HfWSi [Ima2]
functional: PET-OMAD-S (machine-learned potential)
remark: without LO-TO splitting
top zone-centre optical mode: 402 cm-1

trigonal Ba3MnTa2O9 (barium manganese tantalate) [P-3m1, trigonal]
functional: PBE+U
volume per atom: 14 Å^3/atom

cubic MnFeNi6 [Fm-3m, cubic]
functional: r2SCAN
magnetic moment per atom: 1.4 μB/atom

orthorhombic Fe3Co4PtPd4 [Pmm2, orthorhombic], biaxially strained by -1.5% in the (010) plane
functional: vdW-DF2
density of states N(E) averaged over approximately E_F ± 0.4 eV: 0.789 states/eV per atom
spin polarization around the Fermi energy: -59.93 %
maximum atom-resolved spin moment: 2.926 μ_B

rhombohedral GeBi2Sb2I2 [R-3m, rhombohedral], biaxially strained by -1.6% in the (0001) plane
functional: rev-vdW-DF2
remark: doubtful: the gap is so narrow that the bands may be inverted
directionally averaged hole effective mass (harmonic mean): 0.058 m_0

CrZrCN [R3m], -1.5% biaxial strain in the (0001) plane
functional: PBEsol
remark: not the ground state
theoretical E_g: 0.0 eV

monoclinic MgAlSe2I [P2/m, monoclinic], +5.4% shear, axes [001] and [010]
functional: PBE+D3(BJ)
theoretical minimum direct band gap: 1.496 eV

rhombohedral CuAl [R-3m, rhombohedral]
functional: EAM (force field)
volume per atom: 14 Å^3/atom
experiment: CuAl (C2/m): volume = 14.03 Å³/atom (diffraction)

Cd2SSe [R3m], +0.5% biaxial strain in the (0001) plane
functional: PBEsol
electron effective mass m*: 0.07 m_0

hexagonal Na6NP [P-6m2, hexagonal]
functional: PBE0
theoretical minimum direct band gap: 0.963 eV

rhombohedral SbBiSeTe2 [R3m, rhombohedral]
functional: LDA
E_f: -0.2 eV atom⁻¹

WMo [Cmme], at 3 GPa
functional: PET-OMat-S (machine-learned potential)
volume per atom: 16 Å^3/atom

trigonal Nb2SSe2Te [P3m1, trigonal], 27% unlike-species pairs, P3m1 ordering
functional: r²SCAN+D3(BJ)
E_f: -0.9 eV atom⁻¹

rock-salt LaP [Fm-3m]
functional: MS2
remark: doubtful
density of states N(E) averaged over approximately E_F ± 0.2 eV: 0.049 states/eV per atom

Ba3Al2TiO8 [Cm]
functional: PBEsol
remark: doubtful
electron effective mass m*: 3.78 m_0

orthorhombic In2Ga2SeTe3 [Fmm2, orthorhombic], +1.5% axial strain in the [010] direction
functional: PBE
elastic strain energy: 0.542 meV/atom
applied uniaxial stress (σ > 0 for tension): 0.418 GPa